GGA-PBEsol predicts that CsClF2 (R-3m) has a volume per atom of 29.4 Å³/atom.
r²SCAN predicts that monoclinic Nb2CaO6 (C2/m) has a volume per atom of 13.8 Å³/atom. In the lab, Nb2CaO6 (Pbcn) shows a volume of 12.41 Å³/atom (diffraction).
r²SCAN+D4 gives orthorhombic AuKRbAs (Ama2) a volume per atom of 30.8 Å³/atom.
PET-OMAD-S (machine-learned potential) gives trigonal AlScYN3 (P3m1) (ε_[1-100] = +1.6%, uniaxial) a volume per atom of 11.3 Å³/atom.